compound, space group, system, functional, remark, result, experiment
Pb3Hf2SnO9, P4/mmm, -, DFT (PBE), -, V/N 14 Å^3/atom, -
Ni₄Mn₄Co₄Cu₃Fe, I4mm, at 5 GPa, r2SCAN meta-GGA, -, net magnetic moment μ 1.6 μB/atom, -
Fe₂KSb₂, I4/mmm, on the lattice of KFe2As2, DFT (PBEsol), -, net magnetic moment μ 0.6 μB/atom, -
W3MoS8, Pmm2, -2.4% biaxial strain in the (010) plane, GFN1-xTB (tight binding), -, computed E_gap 1.6 eV, "Mo0.25W0.75S2 (alloy, P63/mmc): band gap 2.27 eV (1 layer, 300 K, scanning tunnelling spectroscopy)"
AlB₃N₄, Pm, +2% uniaxial strain along [100], rev-vdW-DF2, -, hole conductivity effective mass (directional harmonic mean) 0.944 mₑ; E(ε) − E(0) 3.532 meV atom⁻¹; tension-positive uniaxial stress 7.765 GPa, -
GeSiN2O, P21, -3% biaxial strain in the (100) plane, SevenNet-0 (machine-learned potential), -, V/N 13 Å^3/atom, -
ordered Cd₀.₅Zn₀.₅Te, P3m1, +1.6% biaxial strain in the (0001) plane, DFT (PBE), -, V/N 34 Å^3/atom, -
B4PAsSb2, P3m1, -, DFT (PBE), -, CBM effective mass 0.37 mₑ, -
ordered InGa₀.₅Al₀.₅O₃, R3, -, r2SCAN+rVV10, doubtful, hole conductivity effective mass (directional harmonic mean) 1.630 mₑ, -
PbGeCO, P3m1, -, DFT (PBEsol), -, heat of formation 0.4 eV/atom, -
Pt₃V, Pm-3m, -1.5% biaxial strain in the (111) plane, MEAM (force field), -, V/N 14 Å^3/atom, unstrained Pt3V (Pm-3m): volume 14.59 Å³/atom (diffraction)
yttrium oxychloride (YOCl), P4/nmm, on the lattice of CeOCl, DFT (PBE), -, nearest-neighbor distance averaged over all atoms 2.607 angstrom; mean distance d_avg of the 4 nearest atoms from the Y site 2.296 angstrom, -
tin dioxide (SnO₂), P4₂/nmc, -, r2SCAN meta-GGA, doubtful: the cell is unstable against strain in DFT, elastic stiffness constant C11 286.3 GPa; elastic stiffness constant C12 271.2 GPa; elastic stiffness constant C13 72.01 GPa; elastic stiffness constant C33 199.9 GPa; elastic stiffness constant C44 -28.01 GPa, -
titanium orthosilicate (TiSiO₄), F-43m, on the lattice of ZrSiO4, MACE-MPA-0 (machine-learned potential), -, polycrystalline longitudinal elastic wave velocity v_l 7.682 km s⁻¹; transverse acoustic velocity v_T in polycrystalline form 4.280 km s⁻¹; θ_D from the mean sound velocity 491.0 K, -
ordered Ga₀.₅Al₀.₅N, P3m1, +3% biaxial strain in the (0001) plane, DFT (PBEsol), -, hole conductivity effective mass (directional harmonic mean) 0.571 mₑ; E(ε) − E(0) 25.31 meV atom⁻¹; mean in-plane stress (negative in compression) 11.77 GPa, -
ScSi₂TaO₈, I-4m2, -, DFT (PBE), -, computed min. direct gap 4.102 eV, -